{"formula": "CaCu4Bi2", "sg": "R-3m", "xc": "optB88-vdW", "calculated band gap [eV]": 0.00}
{"formula": "Sr2Ni2Si5Ge", "sg": "Amm2", "xc": "DFT (PBEsol)", "formation energy [eV/atom]": -0.54}
{"formula": "In2Al2NP3", "sg": "Pmm2", "xc": "HISS", "calculated band gap [eV]": 1.18}
{"formula": "Ba2RuBO6", "sg": "Fm-3m", "xc": "hybrid DFT (HSE06)", "remark": "not the ground state", "volume [Å³/atom]": 11.2}
{"formula": "GaAl3N4", "sg": "R-3m", "case": "-3% biaxial strain in (0001), no Poisson relaxation", "xc": "TM", "calculated band gap [eV]": 3.55, "lab value": "Al0.75Ga0.25N (alloy, wurtzite, P63mc): band gap = 5.25 eV (film, 300 K, deep-UV photoluminescence)"}
{"formula": "ZrNbMoN3", "sg": "P6322", "xc": "PBEsol+SOC", "density of states within about 0.4 eV of the Fermi level [states/eV per atom]": 0.322}
{"formula": "CoAu5", "sg": "Cmmm", "xc": "r²SCAN+rVV10", "remark": "not the ground state", "density of states within about 0.2 eV of the Fermi level [states/eV per atom]": 0.316, "spin polarisation near the Fermi level [%]": -17.34, "largest spin moment on one atom [μB]": 2.046}
{"formula": "AlInS2", "sg": "R-3m", "xc": "MACE-MPA-0 (machine-learned potential)", "formation energy [eV/atom]": -0.74}
{"formula": "MgCu2SiS2Se2", "sg": "Fmm2", "xc": "TASK", "hole mass (harmonic mean over directions) [m_e]": 0.702}
{"formula": "CaMg5Se6", "sg": "C2/m", "xc": "DFT (r2SCAN)", "remark": "without LO-TO splitting", "highest zone-center phonon frequency [cm-1]": 318}
{"formula": "K2CaZnF6", "sg": "Fm-3m", "xc": "hybrid DFT (HSE06)", "mean electron effective mass [m_e]": 0.53}
{"formula": "HgAlSI", "sg": "P3m1", "xc": "DD-RSH-CAM", "calculated band gap [eV]": 2.02}